Simulation summary

PBEsol predicts that Al2In2SbAs3 (P-4m2) has a volume of 26.8 Å³ per atom.
PBEsol gives Ge2Sn2TeSSe2 (Cm) a volume of 24.6 Å³ per atom.
HSE06 predicts that Sr3BaO4 (Pm-3m) (-2% isotropic strain within the (001) plane) has a volume of 17.7 Å³ per atom.
SCAN+rVV10 gives TiSiC2 (P-4m2) a volume of 11.7 Å³ per atom.
HSEsol predicts that AgCu3 (I4/mmm) has a volume of 12.9 Å³ per atom.
AM05 gives ZnCd3O4 (P-43m) a volume of 15.2 Å³ per atom.
PET-MAD-S 1.6 (machine-learned potential) gives AlGa2N2P (Imm2) (+0.8% isotropic strain within the (001) plane) a volume of 13.8 Å³ per atom.
HISS predicts that Sn2NbTiAs2 (P4mm) has a volume of 19.3 Å³ per atom.
LDA predicts that AlAsO4 (Cmmm) has a volume of 8.9 Å³ per atom. Experiment gives AlAsO4 (P3121) a volume of 13.61 Å³/atom (173 K, diffraction).
AM05 predicts that NiAs-type MgTe (P63/mmc) (-1.5% biaxial strain in the (11-20) plane) has a volume of 25.5 Å³ per atom. As measured, unstrained MgTe (P63mc) has a volume of 33.00 Å³/atom (diffraction).
WC predicts that RbAu2AsSe4 (I222) (at 1.5 GPa) (remark: doubtful: it relaxed to a cell whose proportions differ from the given one's by over 8%) has a volume of 26.7 Å³ per atom.
GFN1-xTB (tight binding) gives Ag2CdI4 (silver tetraiodocadmate) (P-42m) a volume of 38.3 Å³ per atom.
PET-OMat-S+D3(BJ) (machine-learned potential) predicts that In2Li2S3Se (C2) has a volume of 22.9 Å³ per atom.
optB86b-vdW predicts that HfZrTa2Ge2 (I4mm) (+1% uniaxial strain along [110]) has a volume of 18.4 Å³ per atom.
SevenNet-l3i5 (machine-learned potential) predicts that Ag5H4F (R-3m) has a volume of 11.7 Å³ per atom.
GAM predicts that SnPd2Zr (P63/mmc) has a volume of 19.2 Å³ per atom.